Calculated properties

* orthorhombic GaLaO3 in Pnma, -0.75% biaxial strain in the (001) plane: r²SCAN cell parameter a 5.460 Å, b-axis lattice constant 7.724 Å, lattice constant c 5.555 Å, volumetric mass density 7.277 g/cm³, average distance from each atom to its closest neighbor 2.060 Å, distance from gallium to the closest atom in its first coordination shell 1.971 Å; vs observed: GaLaO3 (perovskite, Pnma): a = 3.875 Å (on the paper's own axes); unstrained GaLaO3 (perovskite, Pnma): density 7.208 g/cm³ (from unit-cell volume)
* CaAgAl6 in P4/mmm: r²SCAN basal-plane ρ_e-ph at 300 K 11.68 μΩ-cm, phonon-limited resistivity along the c axis at 300 K 23.46 μΩ-cm, electron-phonon coupling constant λ 0.224, electronic MFP λ_e (T = 300 K) 19.49 nm
* wurtzite BN: r2SCAN+D4 (remark: without LO-TO splitting) highest phonon wavenumber at q = 0 (without LO–TO splitting) 1150 1/cm; vs observed: BN (hexagonal, AA' stacking, P63/mmc): highest zone-centre phonon 1367 cm⁻¹ (infrared spectroscopy)
* Al2SnSe in I-42d, +2% biaxial strain in the (110) plane: PBEsol (remark: without LO-TO splitting) highest phonon wavenumber at q = 0 (without LO–TO splitting) 329 1/cm
* Al4SeS3Cl4 in P3m1: rSCAN (remark: doubtful: it includes the strain energy of another functional's geometry) formation energy from the elements -1.47 eV per atom
* Ti2Ru4AgAl3 in P4mm: PBEsol (remark: without LO-TO splitting) highest phonon wavenumber at q = 0 (without LO–TO splitting) 387 1/cm
* InGeSbSe4 in R3m: rVV10 (remark: without LO-TO splitting) highest phonon wavenumber at q = 0 (without LO–TO splitting) 199 1/cm
* IrRh5 in P4/mmm: LDA (remark: doubtful: it includes the strain energy of another functional's geometry) formation energy from the elements 0.01 eV per atom
* MgHg7SSe7 in P3m1, on the lattice of MgCd7SSe7: LDA computed energy gap 0.00 eV
* Li2CsSeCl in I4mm: SCAN+rVV10 (remark: doubtful) electron effective mass 0.53 m_0
* Co3N in P6_322: LDA net spin moment 0.57 μ_B/atom
* As4Se3 in R-3m, at 1.5 GPa: HSE06+D3(BJ) volume 20.7 Å³ per atom